We ran HSE06 on chalcopyrite cadmium germanium diphosphide in I-42d (biaxially strained by -1% in the (001) plane) and found that its V/N is 22.3 Å³ per atom. Experiment gives unstrained CdGeP2 (I-42d) a volume of 22.15 Å³/atom (diffraction).
We ran LDA on AgIn2PSe2 in I-4m2 and found that its arithmetic mean of the Voigt and Reuss shear moduli is 17.73 GPa, its isotropic Young's modulus in the Voigt–Reuss–Hill (VRH) scheme is 48.75 GPa, its elastic stiffness constant C11 is 95.15 GPa, its elastic stiffness constant C12 is 40.78 GPa, its elastic stiffness constant C13 is 57.54 GPa and its elastic stiffness constant C33 is 83.32 GPa.
When elemental rhodium (Rh) in R-3m is calculated with r2SCAN, the N(E) within ~0.2 eV of EF is 1.475 states/eV per atom, the ⟨vF⟩ is 4.118 10⁵ m/s, the isotropically averaged Drude plasma energy is 8.106 eV, the free-carrier plasma energy in the ab plane is 8.237 eV, the intraband plasma frequency ωp (E ∥ c) is 7.839 eV and the directionally averaged resistivity–mean free path product is 4.119 10⁻¹⁶ Ω m². In the lab, Rh (Fm-3m) shows a plasma energy of 4.16 eV (from infrared Drude fit, optical), a plasma energy of 5.19 eV (from infrared Drude fit, optical) and a product of resistivity and mean free path of 4.5 10⁻¹⁶ Ω m² (film, by Fuchs' model, Fuchs-Sondheimer fit of resistivity against thickness).
When Y6C3Se2S in C2/m (at 4.5 GPa) is calculated with HSE06 (remark: doubtful), the theoretical smallest direct gap is 0.687 eV.
We ran HSE06 on ordered AuIn0.5Al1.5 in P-4m2 and found that its V/N is 19.5 Å³ per atom.
We ran MACE-MPA-0 (machine-learned potential) on AlZn3 in R-3m (remark: without LO-TO splitting) and found that its highest optical phonon frequency at Γ is 228 cm⁻¹.
When zinc-blende InSb in F-43m (+1.5% biaxial strain in the (111) plane) is calculated with vdW-DF3-opt1, the V/N is 35.6 Å³ per atom. Experiment gives unstrained InSb (F-43m) a volume of 33.85 Å³/atom (diffraction).
We ran vdW-DF3-opt1 on GaInAg2GeO6 in C2 and found that its V/N is 13.5 Å³ per atom.